Calculated properties

Calculations on the (110) surface of Mo (space group Im-3m) (4.5 Å film) with revPBE (remark: doubtful: it includes the strain energy of another functional's geometry) yield a surface energy of 2.59 J/m². In the lab, Mo (bcc, Im-3m) shows a mean surface energy of 2.2 J/m².

Calculations on monoclinic hafnia(010) (space group P21/c) (film 7.7 angstroms in thickness) with DFT (PBE) (remark: doubtful: it includes the strain energy of another functional's geometry) yield a surface energy of 2.55 J/m².

Calculations on CoFe(010) (space group Cmmm) (film 6.0 angstroms in thickness) with DFT (PBE) yield a density of states within about 0.2 eV of the Fermi level of 0.908 states/eV per atom, a spin polarisation near the Fermi level of -53.08 % and a largest spin moment on one atom of 2.694 μB.

Calculations on titania (TiO2) (space group I-42d) with SevenNet-0 (machine-learned potential) yield a volume of 24.8 Å³ per atom. When TiO2 (P42/mnm) is measured, the volume is 10.41 Å³/atom (diffraction).